crystal  space group  system  measured  method  remark  result
PbSnMgSe3  Imm2  -  -  SevenNet-0 (machine-learned potential)  -  shear modulus (Hill average) 23.90 GPa; Young's modulus (Hill average) 62.49 GPa; Poisson's ratio (Hill average) 0.307; longitudinal speed of sound in a polycrystal 3.727 km/s; transverse speed of sound in a polycrystal 1.966 km/s; elastic Debye temperature 220.1 K
ReW3S4Te4  Pm  -  -  r2SCAN+D3(BJ)  -  volume 21.8 Å³/atom
Co6PtNi  C2/m  -  -  PBEsol  -  lowest optical phonon at the zone centre (negative if imaginary) 118.2 cm⁻¹
tetragonal Ca2TaPt4Si3  P-4m2  -  -  HSE06  -  density of states within about 0.2 eV of the Fermi level 0.471 states/eV per atom
rhombohedral Fe2Co2Al  R-3m  -  -  PET-OMat-S (machine-learned potential)  without LO-TO splitting  highest zone-center phonon 343 cm-1
rhombohedral Ti  R-3m  -0.8% uniaxial strain along [1-100]  unstrained Ti (P63/mmc): volume = 17.66 Å³/atom (diffraction)  MEAM (force field)  -  volume 17.6 Å³/atom
FeCoPI  -  ultrathin sheet, +1% biaxial strain in its plane  -  rSCAN  doubtful  work function 3.14 eV
cubic TiNb15  Pm-3m  -  -  PBEsol  -  bulk modulus 177 GPa